Computed values

Within r2SCAN, Ti3Ni7B2 in R-3m is found to have a computed band-gap energy of 0.0 eV.

Within HSE06, Ti₂LaKO₆ in I4̄2m, #121 is found to have a computed band-gap energy of 3.4 eV.

Measurements on CdCu2GeS4 (Pmn21) find a band gap of 2.05 eV (orthorhombic wurtzite-like, quoted from earlier experiment). Within DD-r2SCANH with spin-orbit coupling, orthorhombic CdCu₂GeS₄ is found to have a computed band-gap energy of 1.7 eV.

Within r2SCANh, TlCu3Se2 in P-3m1 is found to have a computed band-gap energy of 1.5 eV.